| Formula | Space group | System | measured | Functional | Result |
|---|---|---|---|---|---|
| WS3 | P6/mmm | at 6 GPa | - | GGA-PBEsol | cell parameter a 8.800 Å; lattice parameter c 4.547 Å; crystal density 4.574 g/cm^3; avg. NN distance r$_{NN}$ 2.282 Å; minimum first-shell coordination distance d$_{min}$ of S 2.273 Å; d$_{max}$ from S to its first coordination shell 2.291 Å |
| Bi$_{3}$Se$_{4}$Br | C2/m, monoclinic | uniaxial strain ∥ [010]: +1.6%, transverse dimensions constant | - | SevenNet-l3i5+D3(BJ) (machine-learned potential) | total energy per atom referenced to zero strain 1.458 meV/atom; uniaxial stress (+ tensile, − compressive) 1.016 GPa |
| Mn$_{2}$CoSn | F$\bar{4}$3m, cubic | - | saturation moment per atom 0.745 μB (polycrystal, 5 K, SQUID) | GGA-PBEsol | magnetic moment 1.8 μB per atom |
| ZrVMo2 | P2/m | - | - | r2SCAN meta-GGA | atomic volume 16 Å3/atom |
| BaAl$_{2}$TiO$_{6}$ | R32, rhombohedral | - | - | MACE-MPA-0 (machine-learned potential) | atomic volume 11 Å3/atom |
| Ce$_{2}$SnO$_{6}$ | P$\bar{3}$m1, trigonal | - | - | PBEsol0 | calculated minimum direct energy gap 3.926 eV |
| NiAs-type SnCu | - | uniaxially strained by +1% along [0001] | unstrained SnCu (NiAs type, P63/mmc): a = 4.198, c = 5.096 Å | r2SCAN meta-GGA | cell parameter a 4.134 Å; lattice parameter c 5.054 Å; crystal density 8.092 g/cm^3; avg. NN distance r$_{NN}$ 2.614 Å; minimum first-shell coordination distance d$_{min}$ of Cu 2.527 Å; d$_{max}$ from Cu to its first coordination shell 2.701 Å |
| CsCl-type LiAu | Pm-3m | +4.5% shear strain between [001] and [110] | - | CHGNet 0.3.0 (machine-learned potential) | total energy per atom referenced to zero strain 1.829 meV/atom; shear stress 0.881 GPa |
| Pb2SeTe | P4/mmm | -0.75% uniaxial strain along [110] | - | GFN1-xTB (tight binding) | total energy per atom referenced to zero strain 1.527 meV/atom; uniaxial stress (+ tensile, − compressive) -2.340 GPa |
| InAlO3 | R32 | -2.4% biaxial strain in the (10-10) plane | - | HSE06@PBE | calculated energy band gap 4.0 eV |
| CrMoB8 | C2/m | - | - | GGA-PBEsol | atomic volume 8 Å3/atom |
| cubic BaTiO3 | Pm-3m | - | band gap 3.41 eV (thermal gap from high-temperature equilibrium conductivity (above 600 C), conductivity minimum vs PO2) | PW91 | calculated energy band gap 1.9 eV |